First-principles data

| crystal | space group | system | functional | remark | result | experiment |
|---|---|---|---|---|---|---|
| monoclinic ZnAg2SiO4 | No. 7 | - | AMSET without the carriers' screening of phonons (r2SCAN's bands fitted to HSE06's, with spin-orbit coupling) | - | share of polar phonons in the pure crystal's scattering of holes at 600 K 84 %; ratio of the best axis's peak power factor with holes at 600 K by AMSET to the worst axis's at that doping 3.9; peak power factor with holes at 600 K by AMSET along the best axis 2.9 μW/(cm K²); conductivity with 10¹⁹ holes per cm³ at 600 K by AMSET 0.00 S/cm; mobility with 10¹⁹ holes per cm³ at 600 K by AMSET 0.0 cm²/(V s) | - |
| orthorhombic NaTeF5 | No. 62 | - | HSE | - | calculated least direct gap 6.88 eV; calculated band gap with spin-orbit coupling 6.77 eV | - |
| rhombohedral ErCsSe2 | No. 166 | - | HSEsol | without LO-TO splitting | top optical phonon 176 cm-1 | - |
| trigonal PdMnSO6 | No. 163 | - | PBEsol+DMFT at 600 K with no U on the anions | - | photon energy at which an insulator's absorption reaches 5 per μm by DMFT 1.7 eV; absorption coefficient at 633 nm by DMFT 26.1 per μm; reflectance at 633 nm by DMFT 36 %; gap of the paramagnet in DMFT's optics 1.7 eV; solar absorptance of a 200 nm film by DMFT 50.2 % | - |
| cubic ordered Ga0.25Al0.75P | No. 215 | start: r²SCAN, carriers: electrons | G₀W₀@r2SCAN, with spin-orbit coupling where it matters, averaged at 300 K, over all directions | - | mean electron mass by G0W0 0.43 mₑ | - |
| tau-Al3Co20B6 | - | - | r²SCAN | - | largest atomic moment 1.51 μB; magnetisation 0.96 T; lead of parallel spins over the best other order 56 meV per magnetic atom | ordered moment = 0.6 μB (for Co, thermomagnetic measurement), saturation moment per atom = 0.41 μB (Cr23C6 type) |
| trigonal Tl4Rb2O7 | No. 162 | - | r2SCAN+rVV10 with the gap of HSE06, with independent particles | - | film's extinction coefficient k at 633 nm 0.37; film's refractive index n at 633 nm 2.53 | - |
| orthorhombic In2CdCu2Se5 | No. 20 | - | HSE | - | calculated band gap 0.82 eV | - |
| monoclinic GaEr2Te | No. 12 | - | r²SCAN | 4f moments left out | net moment 0.00 μB/atom | - |
| tetragonal In3BiTe2 | No. 139 | - | the Boltzmann equation for a metal (r2SCAN, scaled by Ziman's formula, with PBEsol's spin-orbit correction) | - | phonon-limited resistivity at 77 K by Ziman's formula 6.68 μΩ cm | - |
| tetragonal TaInSr2O6 | No. 87 | - | r2SCAN with the gap of HSE06, with independent particles | - | film's extinction coefficient k at 633 nm 0.00; film's refractive index n at 633 nm 2.00 | - |
| monoclinic Zr4C2O (001) surface | No. 12 | - | r²SCAN | - | work function 3.47 eV | - |
| rhombohedral VTiC2 | No. 166 | - | GGA-PBEsol | - | net moment 0.00 μB/atom | - |
| Sc3Ti5N8 | R-3m | - | r2SCAN+DMFT at 600 K with no U on the anions | - | weight of the conductivity under 0.5 eV by DMFT, as a share of the bands' 96 %; daylight transmittance of a metal's 10 nm film by DMFT 75 %; solar absorptance of a flat surface by DMFT 39.3 %; absorption coefficient at 5000 nm by DMFT 57.5 per μm; reflectance at 5000 nm by DMFT 96 %; paramagnet's gap in DMFT's optics 0.0 eV | - |
| MgP4 | P21/c | - | HSE | - | calculated band gap 1.16 eV | - |
| rhombohedral WSn3O6 | No. 148 | - | evGW0 | - | calculated band gap 1.40 eV | - |
| triclinic AsTeSe2 | No. 1 | - | an optimally tuned hybrid (PBE-based, with a spin-orbit correction) | - | calculated excess of the least direct gap over the band gap, by the optimally tuned hybrid 0.17 eV | - |
| orthorhombic Cu2Sr3Ge3 | No. 63 | - | r²SCAN | - | phonon-limited resistivity at 300 K along the best direction 42.15 μΩ cm | - |
| triclinic Sn3MgLa2Sr2O12 | No. 1 | temperature: 300, mass of: Sn, mass: 47.9 | Boltzmann equation in r2SCAN, with Sn's mass set to 47.9 | - | share of the lattice thermal conductivity that is tunnelling between modes at 300 K by the Boltzmann equation in r2SCAN, with one element's mass changed 14.51 %; share of the heat-carrying phonons' scattering that is by four-phonon collisions at 300 K by the Boltzmann equation in r2SCAN, with one element's mass changed 5.9 %; free path beyond which half of the heat is carried at 300 K by the Boltzmann equation in r2SCAN, with one element's mass changed 68.9 nm; lattice thermal conductivity along a at 300 K by the Boltzmann equation in r2SCAN, with one element's mass changed 3.90 W/(m K); lattice thermal conductivity along b at 300 K by the Boltzmann equation in r2SCAN, with one element's mass changed 4.35 W/(m K); lattice thermal conductivity along c at 300 K by the Boltzmann equation in r2SCAN, with one element's mass changed 4.29 W/(m K) | - |
| GdFe5Si3 | P4/mmm | - | r²SCAN | - | energy of formation -0.36 eV/atom | - |
| orthorhombic Ca2BiO6As | No. 36 | gap: own, wavelength: 589, thickness: 500 | r2SCAN with independent particles and r2SCAN's gap, where absorption reaches 1 per μm | 0.40 eV above the gap | photon energy at which absorption reaches 1 per μm 4.18 eV | - |
| La3S4 | I4/mmm | - | r²SCAN | - | bulk modulus 66 GPa | La3S4 (I-43d): bulk modulus = 74 GPa |
| Mg4ZnSe5 | R3m | temperature: 300, grain: 20, mass of: Se, mass: 127.6 | Boltzmann equation in r2SCAN+rVV10, with Se's mass set to 127.6 | - | mean lattice thermal conductivity in grains of 20 nm at 300 K by the Boltzmann equation in r2SCAN, with one element's mass changed 3.45 W/(m K) | - |
| hexagonal Ti4SiN3 | No. 194 | - | r²SCAN | - | phonon-limited resistivity at 300 K along the best direction in r2SCAN, with any correction for spin-orbit coupling 35.73 μΩ cm | - |